When Sr$_{2}$La$_{2}$MgRu$_{3}$O$_{12}$ (P1, No. 1) is calculated with r2SCAN, the shear modulus is 77.3 GPa, the Young's modulus is 201 GPa, the Poisson ratio is 0.30, the density is 6.59 g/cm³, the bulk modulus is 169 GPa and the A^U is 0.18. When CuNiAlF6 (P-31c) is calculated with r2SCAN+U, the shear modulus is 12.0 GPa, the Young's modulus is 34.1 GPa, the Poisson ratio is 0.42, the density is 4.26 g/cm³, the bulk modulus is 62.7 GPa and the A^U is 6.9. As measured, Mg2TiO4 (Fd-3m) has a density of 3.52 g/cm³ (293 K) and a bulk modulus of 148 GPa (cubic inverse spinel, powder, 300 K, high-pressure XRD). We ran r2SCAN on normal spinel Mg$_{2}$TiO$_{4}$ (Fd-3m, No. 227) and found that its shear modulus is 88.6 GPa, its Young's modulus is 226 GPa, its Poisson ratio is 0.27, its density is 3.62 g/cm³, its bulk modulus is 167 GPa and its A^U is 0.14. We ran r2SCAN+U+rVV10 on C$_{2}$H$_{7}$Cl$_{2}$MnNO$_{2}$ (C2/c, No. 15) and found that its shear modulus is 9.1 GPa, its Young's modulus is 24.3 GPa, its Poisson ratio is 0.34, its density is 2.02 g/cm³, its bulk modulus is 23.5 GPa and its A^U is 3.2. We ran r2SCAN on V$_{4}$W$_{5}$Mo$_{2}$ (C2/m, No. 12) and found that its shear modulus is 100 GPa, its Young's modulus is 268 GPa, its Poisson ratio is 0.33, its density is 13.3 g/cm³, its bulk modulus is 267 GPa and its A^U is 0.32. We ran r2SCAN on NiPd$_{2}$Sb$_{4}$ (C2/m, No. 12) and found that its shear modulus is 38.3 GPa, its Young's modulus is 101 GPa, its Poisson ratio is 0.32, its density is 8.61 g/cm³, its bulk modulus is 93.4 GPa and its A^U is 0.77. When Y12Ni6Au (Im-3) is calculated with r2SCAN, the shear modulus is 19.8 GPa, the Young's modulus is 53.4 GPa, the Poisson ratio is 0.35, the density is 5.98 g/cm³, the bulk modulus is 58.0 GPa and the A^U is 0.00. We ran r2SCAN on LaRu2Zn2B (P4/mmm) and found that its shear modulus is 72.7 GPa, its Young's modulus is 185 GPa, its Poisson ratio is 0.27, its density is 8.17 g/cm³, its bulk modulus is 133 GPa and its A^U is 0.42. We ran r2SCAN on Ru3P2 (P-3m1) and found that its shear modulus is 96.7 GPa, its Young's modulus is 255 GPa, its Poisson ratio is 0.32, its density is 8.81 g/cm³, its bulk modulus is 233 GPa and its A^U is 1.7. When HfPdZn$_{11}$ (C2/m, No. 12) is calculated with r2SCAN, the shear modulus is 56.1 GPa, the Young's modulus is 145 GPa, the Poisson ratio is 0.29, the density is 8.77 g/cm³, the bulk modulus is 114 GPa and the A^U is 0.27. When LiC5H3O4N2·H2O (P1) is calculated with r2SCAN+rVV10, the shear modulus is 12.6 GPa, the Young's modulus is 32.9 GPa, the Poisson ratio is 0.31, the density is 1.82 g/cm³, the bulk modulus is 19.9 GPa and the A^U is 14. We ran r2SCAN on BaMgH$_{4}$ (Cmcm, No. 63) and found that its shear modulus is 31.0 GPa, its Young's modulus is 72.9 GPa, its Poisson ratio is 0.17, its density is 3.40 g/cm³, its bulk modulus is 36.6 GPa and its A^U is 0.83. When CaAgSi (Imm2) is calculated with r2SCAN, the shear modulus is 43.2 GPa, the Young's modulus is 107 GPa, the Poisson ratio is 0.24, the density is 4.75 g/cm³, the bulk modulus is 67.9 GPa and the A^U is 0.25. We ran r2SCAN on Na3PaO4 (Fmmm) and found that its shear modulus is 47.2 GPa, its Young's modulus is 116 GPa, its Poisson ratio is 0.23, its density is 5.59 g/cm³, its bulk modulus is 66.6 GPa and its A^U is 0.50. We ran r2SCAN on Sm$_{3}$OsO$_{7}$ (Cmcm, No. 63) and found that its shear modulus is 81.3 GPa, its Young's modulus is 206 GPa, its Poisson ratio is 0.27, its density is 8.42 g/cm³, its bulk modulus is 142 GPa and its A^U is 0.36. When Ca2SiO4 (P21/c) is measured, the density is 3.27 g/cm³ (form I, monoclinic) and the bulk modulus is 103 GPa (powder). When Ca2SiO4 (phase not stated) is measured, the Young's modulus is 140 GPa. We ran r2SCAN on Ca$_{2}$SiO$_{4}$ (P2$_{1}$/c, No. 14) and found that its shear modulus is 44.8 GPa, its Young's modulus is 116 GPa, its Poisson ratio is 0.30, its density is 3.04 g/cm³, its bulk modulus is 95.6 GPa and its A^U is 0.39. We ran r2SCAN+rVV10 on MgMoTeO$_{6}$ (P2$_{1}$2$_{1}$2, No. 18) and found that its shear modulus is 36.9 GPa, its Young's modulus is 93.6 GPa, its Poisson ratio is 0.27, its density is 4.91 g/cm³, its bulk modulus is 61.1 GPa and its A^U is 1.3. When CuAlSeS (I212121) is calculated with r2SCAN, the shear modulus is 34.5 GPa, the Young's modulus is 90.5 GPa, the Poisson ratio is 0.31, the density is 4.20 g/cm³, the bulk modulus is 79.6 GPa and the A^U is 0.78. We ran r2SCAN on GdReB4 (Pbam) and found that its shear modulus is 203 GPa, its Young's modulus is 472 GPa, its Poisson ratio is 0.16, its density is 10.2 g/cm³, its bulk modulus is 234 GPa and its A^U is 0.02. We ran r2SCAN on Mg$_{2}$PdAg (P4/mmm, No. 123) and found that its shear modulus is 31.7 GPa, its Young's modulus is 84.6 GPa, its Poisson ratio is 0.34, its density is 6.49 g/cm³, its bulk modulus is 86.2 GPa and its A^U is 3.1. We ran r2SCAN+U on Ag$_{2}$VO(P$_{2}$O$_{7}$) (P2$_{1}$/c, No. 14) and found that its shear modulus is 28.1 GPa, its Young's modulus is 74.7 GPa, its Poisson ratio is 0.33, its density is 4.64 g/cm³, its bulk modulus is 68.5 GPa and its A^U is 1.2. When SbF$_{5}$ (I4/m, No. 87) is calculated with r2SCAN+rVV10, the shear modulus is 24.6 GPa, the Young's modulus is 58.5 GPa, the Poisson ratio is 0.19, the density is 4.55 g/cm³, the bulk modulus is 20.9 GPa and the A^U is 4.9. As measured, Hf2SnC (211 MAX phase, P63/mmc) has a Young's modulus of 237 GPa. As measured, Hf2SnC (MAX phase, P63/mmc) has a bulk modulus of 169 GPa. As measured, Hf2SnC (P63/mmc) has a density of 11.8 g/cm³ (theoretical density from lattice parameters). We ran r2SCAN on Hf2SnC (R3m) and found that its shear modulus is 97.0 GPa, its Young's modulus is 238 GPa, its Poisson ratio is 0.23, its density is 11.7 g/cm³, its bulk modulus is 146 GPa and its A^U is 0.06. We ran r2SCAN+rVV10 on HgZnTe$_{2}$ (Pmc2$_{1}$, No. 26) and found that its shear modulus is 17.8 GPa, its Young's modulus is 47.4 GPa, its Poisson ratio is 0.33, its density is 6.93 g/cm³, its bulk modulus is 47.0 GPa and its A^U is 0.31. When In$_{2}$Sn$_{3}$S$_{7}$ (P2$_{1}$/m, No. 11) is calculated with r2SCAN, the shear modulus is 23.6 GPa, the Young's modulus is 58.9 GPa, the Poisson ratio is 0.25, the density is 4.83 g/cm³, the bulk modulus is 37.0 GPa and the A^U is 0.65. When RbBaPO$_{4}$ (Pnma, No. 62) is calculated with r2SCAN, the shear modulus is 29.9 GPa, the Young's modulus is 76.9 GPa, the Poisson ratio is 0.28, the density is 4.66 g/cm³, the bulk modulus is 59.3 GPa and the A^U is 0.03. When Y3Mn2Sb3O14 (R-3m) is calculated with r2SCAN+U, the shear modulus is 95.2 GPa, the Young's modulus is 242 GPa, the Poisson ratio is 0.27, the density is 5.88 g/cm³, the bulk modulus is 174 GPa and the A^U is 0.05. We ran r2SCAN on LiSr$_{2}$TcH$_{6}$ (P-3m1, No. 164) and found that its shear modulus is 22.8 GPa, its Young's modulus is 57.1 GPa, its Poisson ratio is 0.25, its density is 3.95 g/cm³, its bulk modulus is 36.8 GPa and its A^U is 4.3. When Nb$_{3}$C$_{2}$As (P6$_{3}$/mmc, No. 194) is calculated with r2SCAN, the shear modulus is 114 GPa, the Young's modulus is 292 GPa, the Poisson ratio is 0.28, the density is 7.86 g/cm³, the bulk modulus is 217 GPa and the A^U is 1.1. We ran r2SCAN on NiCu$_{3}$Al$_{4}$ (P4/mmm, No. 123) and found that its shear modulus is 52.9 GPa, its Young's modulus is 142 GPa, its Poisson ratio is 0.34, its density is 5.90 g/cm³, its bulk modulus is 147 GPa and its A^U is 5.5. When CaYPd$_{4}$Ga$_{2}$ (P-6m2, No. 187) is calculated with r2SCAN, the shear modulus is 33.5 GPa, the Young's modulus is 89.1 GPa, the Poisson ratio is 0.33, the density is 7.61 g/cm³, the bulk modulus is 83.1 GPa and the A^U is 0.19. When Zr$_{3}$RhPd$_{2}$Zn$_{3}$ (P-62m, No. 189) is calculated with r2SCAN, the shear modulus is 40.5 GPa, the Young's modulus is 111 GPa, the Poisson ratio is 0.37, the density is 8.54 g/cm³, the bulk modulus is 137 GPa and the A^U is 0.64.